Calculated properties

Task: estimate the DFT-PBEsol result for rock-salt TiC (Fm-3m) (at 5 GPa).
Answer: density of states within about 0.2 eV of the Fermi level 0.148 states/eV per atom and mean Fermi velocity 5.645 10⁵ m/s

Task: estimate the r²SCAN+D3(BJ) result for a sheet of MgO.
Answer: ionization energy 5.2 eV

Task: estimate the DFT-PBE result for tetragonal PdFeCo (I4mm).
Answer: density 9.424 g/cm³ and mean distance to the nearest neighbour 2.479 Å

Q: What does DFT-PBE give for monoclinic AgH₄GaO₄ (P2/m)?
A: The hole mass (harmonic mean over directions) is 2.583 m_e.

Task: estimate the GFN1-xTB (tight binding) result for hexagonal GaP (gallium phosphide) (P6̄m2).
Answer: shear modulus (Hill average) 21.17 GPa, Young's modulus (Hill average) 57.97 GPa, energy relative to the zinc blende structure 498.8 meV/atom and Poisson's ratio (Hill average) 0.369
In the lab, GaP (F-43m) shows a shear modulus of 56.5 GPa, a Young's modulus of 140 GPa and a Poisson's ratio of 0.31 (single crystal).

Task: estimate the DFT-HSE06 result for monoclinic HfZrCl₈ (P2).
Answer: theoretical smallest direct gap 4.914 eV

Task: estimate the PET-MAD-S 1.6 (machine-learned potential) result for 1T-RhTe2 (P-3m1) (-2.4% biaxial strain in the (0001) plane).
Answer: lowest optical phonon at the zone centre (negative if imaginary) 110.5 cm⁻¹

Q: What does DFT-PBEsol give for a sheet of VHfS2Se2 (+1% uniaxial strain along a shortest lattice vector)?
A: The theoretical band gap is 0.0 eV.

Q: What does HSE06@PBE give for rhombohedral InGaAl₂O₆ (R3)?
A: The theoretical band gap is 4.6 eV.

Q: What does DFT-PBE give for rhombohedral RhCo (R3̄m)?
A: The density is 10.48 g/cm³, the mean distance to the nearest neighbour is 2.611 Å, the lattice constant a is 2.643 Å, the lattice constant c is 12.71 Å and the shortest distance from Rh to another atom is 2.611 Å.

Task: estimate the DFT-r2SCAN result for GaAl4P4As (R3m).
Answer: static permittivity 10

Task: estimate the GFN1-xTB (tight binding) result for Ge3Si (P-6m2) (-1.5% uniaxial strain along [0001]).
Answer: lowest optical phonon at the zone centre (negative if imaginary) 43.73 cm⁻¹

Task: estimate the DFT-PBEsol result for WRuIr2 (Pmm2) (+2% uniaxial strain along [001]).
Answer: volume 14 Å³/atom

Task: estimate the DFT-HSE06 result for rhombohedral CSi₃O₈ (R3m).
Answer: theoretical band gap 6.9 eV

Task: estimate the DFT-r2SCAN result for tetragonal InGaTe₂ (I4/mcm) (at 4 GPa, started as P4/ncc).
Answer: enthalpy relative to the I222 structure -58.66 meV/atom

Q: What does HSE06@PBE give for BeZnS2 (P3m1) (+3% biaxial strain in the (0001) plane, other dimensions held)?
A: The theoretical band gap is 4.1 eV.

Q: What does DFT-PBEsol give for trigonal TlAu₃NI (P3m1)?
A: The theoretical band gap is 0.3 eV.

Task: estimate the DFT-r2SCAN result for tetragonal K₄HI₃ (P4/mmm) (remark: doubtful).
Answer: mean electron mass 0.39 m_e

Task: estimate the DFT-r2SCAN result for V2GeO4F2 (Pnma) (+2% biaxial strain in the (100) plane).
Answer: volume 12 Å³/atom
Measurements on unstrained V2GeO4F2 (Pnma) find a volume of 11.33 Å³/atom (diffraction).

Task: estimate the rigid-ion Morse (force field) result for hexagonal BaGeO₃ (barium germanate) (P6₃mc).
Answer: energy relative to the P63/mmc structure 0.00 meV/atom

Q: What does DFT-PBEsol give for monoclinic Nb₂ZrRe (P2/m)?
A: The theoretical band gap is 0.0 eV.

Q: What does DFT-PBE give for monoclinic SnSiO₄ (P2) (+1.5% uniaxial strain along [010]) (remark: doubtful)?
A: The hole mass (harmonic mean over directions) is 5.542 m_e.

Task: estimate the PET-OMat-S (machine-learned potential) result for MoTi2C2Si (P-6m2).
Answer: volume 12 Å³/atom

Task: estimate the PET-OMAD-S (machine-learned potential) result for Co3RhAl4 (Im-3m) (-2.25% biaxial strain in the (110) plane).
Answer: energy relative to the unstrained cell 15.47 meV/atom and mean in-plane stress, positive in tension -9.873 GPa

Task: estimate the DFT-PBEsol result for rhombohedral Nd₂Li₃Ag (R3̄m) (+3% uniaxial strain along [0001], other dimensions held).
Answer: uniaxial stress, positive in tension 1.457 GPa

Q: What does SevenNet-0 (machine-learned potential) give for orthorhombic InGa₂As₃ (Imm2) (+4.5% uniaxial strain along [001], other dimensions held)?
A: The energy relative to the unstrained cell is 11.76 meV/atom and the uniaxial stress, positive in tension is 3.222 GPa.

Q: What does PW91 give for tetragonal NaCa₂Nb₃O₁₀ (P4/mmm)?
A: The mean electron mass is 0.46 m_e.

Q: What does DFT-PBEsol give for monoclinic MgCd₂SeTe₂ (Cm) (remark: doubtful)?
A: The static permittivity is 10.

Q: What does DFT-PBE give for Fe3Co2Ni (Cmmm) (+2% biaxial strain in the (001) plane)?
A: The longest distance from Fe to its first shell of neighbours is 2.910 Å and the strain normal to the (001) plane is -3.572 %.

Q: What does MS2 give for monoclinic LiFeS₂ (C2/m)?
A: The net moment is 0.0 μB/atom.

Q: What does DFT (LDA) give for BaCaNb2O6 (P4/mmm) (on the lattice of SrCaNb2O6) (remark: doubtful)?
A: The density of states within about 0.2 eV of the Fermi level is 0.237 states/eV per atom.

Task: estimate the DFT-PBE result for tetragonal SrMnSi₂ (I4/mmm) (at 8 GPa).
Answer: volume 19 Å³/atom